Computed values

As measured, NiCO3 (R-3c) has a volume of 8.98 Å³/atom (diffraction).
Q: What does r2SCAN+U give for NiCO$_3$ (No. 62)?
A: The average volume per atom is 9.3 Å3/atom.